Simulation summary

| formula | symmetry | case | method | remark | result | lab value |
|---|---|---|---|---|---|---|
| (010) silver aluminum sulfide surface | Pna21 | film thickness 15.7 Å | DFT (LDA) | - | calculated band gap 1.96 eV | bulk AgAlS2 (I-42d): band gap 3.19 eV (single crystal, 300 K, thermoreflectance) |
| TaMoReSe6 | Cm | ultrathin sheet, 3 ML | optB88-vdW | - | calculated lowest direct bandgap 0.854 eV | - |
| (010) Ag5Al surface | Cmmm | film thickness 12.1 Å | HISS | - | WF 4.07 eV | - |
| (0001) Sc4Ir2Rh surface | R-3m | film thickness 7.3 Å | DFT-HSE06 | doubtful: it includes the strain energy of another functional's geometry | surface energy 1.17 J/m2 | - |